First-principles data

Calculations on CrSb3(PO4)6 (R3) with r2SCAN+U (remark: the magnetic order is undecided) yield a largest atomic moment of 2.43 μB, a magnetisation of 0.08 T and a lead of parallel spins over the best other order of 0.0 meV per magnetic atom.

Calculations on CuMg2O3 (Immm) with r2SCAN+U yield a largest atomic moment of 0.68 μB, a magnetisation of 0.00 T and a lead of parallel spins over the best other order of -113 meV per magnetic atom.

With r2SCAN, we obtain for Lu5Re2O12 (C2/m) a largest atomic moment of 0.23 μB, a magnetisation of 0.00 T and a lead of parallel spins over the best other order of -3 meV per magnetic atom.

Calculations on AuCu3-type UIr<sub>3</sub> with r2SCAN (remark: the magnetic order is undecided) yield a largest atomic moment of 0.79 μB, a magnetisation of 0.09 T, a size of the spin polarisation at Fermi level of 45 % and a lead of parallel spins over the best other order of 2 meV per magnetic atom.

Calculations on V<sub>3</sub>N<sub>2</sub> (C2/m) with r2SCAN yield a largest atomic moment of 0.67 μB, a magnetisation of 0.00 T, a size of the spin polarisation at Fermi level of 0.00 % and a lead of parallel spins over the best other order of -7 meV per magnetic atom.

Calculations on Y<sub>6</sub>Tl<sub>2</sub>C (Fm-3m) with r2SCAN (remark: the magnetic order is undecided) yield a largest atomic moment of 0.07 μB, a magnetisation of 0.06 T, a size of the spin polarisation at Fermi level of 2 % and a lead of parallel spins over the best other order of 4 meV per magnetic atom.

With r2SCAN, we obtain for KNaEuNbO5 (P4/nmm) (remark: the magnetic order is undecided) a largest atomic moment of 6.04 μB, a magnetisation of 0.53 T and a lead of parallel spins over the best other order of -4 meV per magnetic atom.

With r2SCAN+U, we obtain for NiV2O4(SeO3)2 (P-1) a largest atomic moment of 1.70 μB, a magnetisation of 0.00 T and a lead of parallel spins over the best other order of -1 meV per magnetic atom.

Calculations on orthorhombic FeGaO3 (Pna21) with r2SCAN+U yield a largest atomic moment of 3.88 μB, a magnetisation of 0.00 T and a lead of parallel spins over the best other order of -163 meV per magnetic atom. Experiment gives it an ordered moment of 4.5 μB (for Fe, Fe2 site) and a saturation moment per atom of 0.09 μB (orthorhombic Pc2_1n, ceramic, 5 K, vibrating sample magnetometry).

With r2SCANh, we obtain for VO2(B) (C2/m) (remark: the magnetic order is undecided) a largest atomic moment of 0.86 μB and a magnetisation of 0.35 T.

With r2SCAN, we obtain for DyMn6Sn6 (P6/mmm) (remark: 4f moments left out; the magnetic order is undecided) a largest atomic moment of 3.65 μB, a magnetisation of 0.00 T, a size of the spin polarisation at Fermi level of 0.00 % and a lead of parallel spins over the best other order of -1 meV per magnetic atom. Experiment gives it an ordered moment of 9.97 μB (for Dy, quoted experimental value) and a saturation moment per atom of 0.2385 μB (4.2 K, high-field free-powder magnetisation).

With r2SCAN, we obtain for NiCr<sub>2</sub>S<sub>4</sub> (C2/m) a largest atomic moment of 2.62 μB and a magnetisation of 0.00 T. When it is measured, the ordered moment is 1.57 μB (for Cr, 1.8 K, powder neutron diffraction).

With r2SCAN, we obtain for La<sub>4</sub>SiO<sub>2</sub> (Cmcm) (remark: the magnetic order is undecided) a largest atomic moment of 0.10 μB, a magnetisation of 0.00 T and a size of the spin polarisation at Fermi level of 0.00 %.

With r2SCAN, we obtain for Sc<sub>2</sub>ZrAg (Fm-3m) a largest atomic moment of 1.29 μB, a magnetisation of 0.43 T, a size of the spin polarisation at Fermi level of 42 % and a lead of parallel spins over the best other order of 80 meV per magnetic atom.

With r2SCAN, we obtain for La<sub>3</sub>CoZn (Pmc2<sub>1</sub>) a largest atomic moment of 0.06 μB, a magnetisation of 0.00 T, a size of the spin polarisation at Fermi level of 15 % and a lead of parallel spins over the best other order of 11 meV per magnetic atom.

Calculations on Fe<sub>8</sub>Al<sub>2</sub>Ge (C2/m) with r2SCAN yield a largest atomic moment of 2.72 μB, a magnetisation of 1.73 T, a size of the spin polarisation at Fermi level of 33 % and a lead of parallel spins over the best other order of 51 meV per magnetic atom.